DFT results

Hf2GeAs3 (P-4m2, #115); DFT (r2SCAN); average volume per atom 19 Å³ per atom
NiAs-type zirconium monotelluride; r²SCAN+D4; enthalpy of formation -1.0 eV per atom
Au3NbTe4 (Fmm2, #42); hybrid DFT (HSE06); calculated energy band gap 0.9 eV
Sr2(CO3)(SeO3) (P2_1/m, #11); hybrid DFT (HSE06); calculated energy band gap 5.9 eV
ErOCl (R-3m, #166); r²SCAN+rVV10; layer exfoliation energy 13.7 meV/Å^2
Ta3Al5C2 (P-3m1); r²SCAN, for the best-conducting or the mean polarisation; energy of the first plasmon for the polarisation of highest conductivity or averaged over polarisations 19.29 eV
BaNb2Te4 (Pmm2, #25); an independent-particle absorption spectrum (r²SCAN+rVV10, shifted to G0W0's gap); calculated absorption onset relative to the band gap 0.47 eV
Pb2(PF6)F3 (P321, #150); r²SCAN+rVV10; total magnetic moment per atom 0.0 μB/atom
SrRh2Si2 (I4/mmm, #139); DFT (r2SCAN); volumetric mass density 6.46 g/cm^3; cohesive energy of the solid 5.39 eV per atom; DOS(EF) 0.264 per eV per atom
PrAgAs2 (Pnma); DFT (r2SCAN); enthalpy of formation -0.9 eV per atom
CuAu-I Ga0.5Al0.5As; optB86b-vdW; total magnetic moment per atom 0.0 μB/atom
ScMn2B4 (Immm, #71); DFT (r2SCAN); average volume per atom 9 Å³ per atom
Li5NdB16O28 (P1, #1); DFT (r2SCAN); decomposition energy (negative if stable) 41 meV atom⁻¹
CaAlSi3 (P3m1, #156), wavelength: 200, thickness: 10; r²SCAN, for the best-conducting or the mean polarisation; photon energy at which the imaginary part of the interband dielectric function reaches 1 (highest-conductivity polarization or polarization average) 0.53 eV
Hf3Mo2ReGe3 (Amm2); DFT (r2SCAN); average volume per atom 17 Å³ per atom
NaPd3Sb2 (P6mm, #183); linear response in PBEsol; electron-phonon coupling strength 0.56
TlBO3 (R-3c, #167); a calculation of effective masses (r²SCAN on HSE06's structure, without spin-orbit coupling); avg. mh* 1.48 m0; electron effective mass for density of states calculations 0.37 m0; minimum directional electron effective mass 0.30 m0; heaviest principal electron mass 0.61 m0; CB to CB+1 separation ΔE at the CBM k-point 3.46 eV; hole density-of-states effective mass 4.16 m0
Na2PdO3 (C2/m, #12); DFT (r2SCAN); volumetric mass density 5.03 g/cm^3; decomposition energy (negative if stable) -119 meV atom⁻¹; cohesive energy of the solid 3.71 eV per atom; vs lab value: Na2PdO3 (hexagonal, α-NaFeO2 type, R-3m): density = 4.92 g/cm³ (X-ray density, X-ray diffraction)
Li2MgIn (F-43m, #216); DFT (r2SCAN); volumetric mass density 3.25 g/cm^3; decomposition energy (negative if stable) 5 meV atom⁻¹; cohesive energy of the solid 2.11 eV per atom; DOS(EF) 0.28 per eV per atom
Co2AlGe2 (P-3m1, #164), compare: mixture; RPBE; RPBE equilibrium volume 14.06 Å³ per atom; formation energy computed using the RPBE functional -0.247 eV per atom
Ba2PdH6 (Fmmm); DFT (r2SCAN); enthalpy of formation -0.5 eV per atom
Li2Mo3Ir15 (Cmcm); DFT (PBEsol); enthalpy of formation -0.2 eV per atom
HgTeO3 (Pnma); hybrid DFT (HSE06); calculated energy band gap 3.9 eV
MnCuAs2 (P-3m1, #164); DFT (r2SCAN); calculated energy band gap 0.0 eV
LaSiI (R-3m, #166); r²SCAN+rVV10; volumetric mass density 5.32 g/cm^3; decomposition energy (negative if stable) -22 meV atom⁻¹; cohesive energy of the solid 4.78 eV per atom; DOS(EF) 0.30 per eV per atom
CsHSe (P4/nmm, #129); the Bethe-Salpeter equation (on r²SCAN's bands); lowest singlet exciton binding energy from the Bethe–Salpeter equation 0.735 eV; exciton singlet–triplet splitting 409.3 meV
Tl2PdS2 (Pbam, #55); hybrid DFT (HSE06); calculated Eg (direct) 1.20 eV; calculated band gap with SOC 0.46 eV
YPdBe3 (I4mm, #107); DFT (PBEsol); enthalpy of formation -0.3 eV per atom
PdAlGe (F-43m); DFT (r2SCAN); total magnetic moment per atom 0.0 μB/atom
SbAsOS2 (P2_1/c, #14); DFT (r2SCAN); conduction-band effective mass 0.60 m0
Sr4Al6WO16 (I-4, #82); hybrid DFT (HSE06); calculated Eg (direct) 5.22 eV
BaY2Si3O10 (P2_1/m, #11); DFT (r2SCAN); average volume per atom 14 Å³ per atom; vs lab value: volume = 13.51 Å³/atom (293 K, diffraction)